DFT results

In experiments on LiCu3TiS4 (P-43m), the band gap is 2.23 eV (powder, diffuse reflectance). When LiCu3TiS4 in P-43m is calculated with B3LYP, the calculated band gap is 2.95 eV.

Measurements on Th7Rh3 (P63mc) find a = 10.02 Å (D10_2). When Th7Rh3 in P63mc is calculated with B3LYP, the lattice constant a is 10.162 Å and the lattice constant c is 6.442 Å.